Crystal	Space group	Case	expt.	Functional	V/N [Å³/atom]
Sr₂FeCuO₄	No. 12	under 3 GPa pressure	-	HSE06	14.6
IrCo₂Pd₂	No. 85	-	-	r²SCAN	13.4
Ti₅Pt₄Al	No. 123	-	-	MACE-MPA-0 (machine-learned potential)	15.9
ordered Mg₀.₅Cd₀.₅S	No. 123	under 6 GPa pressure	-	SCAN	17.9
Sr₃Ir	No. 182	-	-	r²SCAN+rVV10	39.8
Ge₂Si₅C	No. 156	under 6 GPa pressure	-	r²SCAN	17.2
NbFe₂Ni₅	No. 139	-	-	PBEsol	11.4
SiSSe	No. 14	-2% strain applied along the [001] axis	-	PET-OMAD-S+D3(BJ) (machine-learned potential)	22.4
CrRuIrGa	R3m	+1% uniaxial strain along [1-100]	-	PET-OMat-S (machine-learned potential)	13.9
MoPt₅Cu₄	No. 123	+2% biaxial strain parallel to (001)	-	r²SCAN	13.9
SrLaAsSe	No. 160	-	-	HSE06	30.4
Nb₂Ir₃Ru₃	No. 164	-	-	HSE06	14.4
ThSi2-type YSi2	I41/amd	+0.5% biaxial strain in the (110) plane	unstrained YSi2 (P6/mmm): volume = 17.71 Å³/atom (diffraction)	PBEsol	18.8
CoPdNi3	Imm2	-1.2% uniaxial strain along [001]	-	EAM (force field)	11.8
CsDyS₂	No. 166	-	-	HSE06	29.1
SrCd₅Bi₄	No. 164	+0.5% strain applied along the [112̄0] axis	-	r²SCAN	31.1